AlBNAs in No. 156 was studied in SevenNet-0 (machine-learned potential) (remark: without LO-TO splitting), where its ω_max(Γ) equals 786 1/cm.

WMoS4 in No. 187 ((0001)-plane biaxial strain: +1%) was studied in GFN1-xTB (tight binding) (remark: doubtful: it relaxed to a cell whose proportions differ from the given one's by over 8%; without LO-TO splitting), where its ω_max(Γ) equals 438 1/cm.

tetragonal perovskite lead(II) titanate ([100] axis strained uniaxially by -1.5%) was studied in PBE (remark: without LO-TO splitting), where its ω_max(Γ) equals 755 1/cm. In the lab, unstrained PbTiO3 (tetragonal perovskite, P4mm) shows a highest zone-centre phonon of 626.8 cm⁻¹ (ceramic, 300 K, unpolarised Raman).

trititanium aluminide (Ti3Al) in No. 194 was studied in EAM (force field) (remark: without LO-TO splitting), where its ω_max(Γ) equals 370 1/cm.